Calculated properties

We ran PBEsol on Hf₃ScN₂S₂ (space group P3m1) and found that its formation energy per atom is -1.79 eV atom⁻¹. When ceria (cerium(IV) oxide) (space group Fm-3m) ((110) in-plane biaxial strain of -3%) is calculated with PBEsol, the total energy per atom referenced to zero strain is 23.20 meV/atom and the average in-plane stress (tensile positive) is -9.693 GPa. When Al₂CuPt₃ (space group P3m1) is calculated with EAM (force field) (remark: doubtful: it relaxed to a cell whose proportions differ from the given one's by over 8%), the lowest optical phonon frequency at Γ (imaginary shown as negative) is 34.50 cm⁻¹. When In₂Zn₃PdZr₂ (space group P-4m2) is calculated with PBEsol, the density of electronic states g(E) within roughly 0.2 eV on either side of the Fermi level is 0.437 states/eV per atom, the Voigt–Reuss–Hill shear modulus is 25.34 GPa, the modulus of elasticity (Hill average) is 70.73 GPa, the C11 is 163.1 GPa, the C12 is 70.70 GPa and the C13 is 103.7 GPa. We ran PET-OMat-S (machine-learned potential) on Y6Co4NiPd (space group I4/mmm) (-1.2% uniaxial strain along [100]) and found that its average volume per atom is 19.3 A^3/atom. We ran PBEsol on Mo3Rh2Pt (space group P4/mmm) (remark: doubtful) and found that its bare c-axis plasma frequency ωp,c is 5.165 eV. We ran PBEsol+D3 on Zn₂OCl₂ (space group P-3m1) and found that its computed minimum direct energy gap is 1.877 eV. When NaLuS₂ (sodium lutetium sulfide) (space group R-3m) ((0001) in-plane biaxial strain of -3%) is calculated with rev-vdW-DF2, the average volume per atom is 20.6 A^3/atom. As measured, unstrained NaLuS2 (R-3m) has a volume of 21.49 Å³/atom (293 K, diffraction).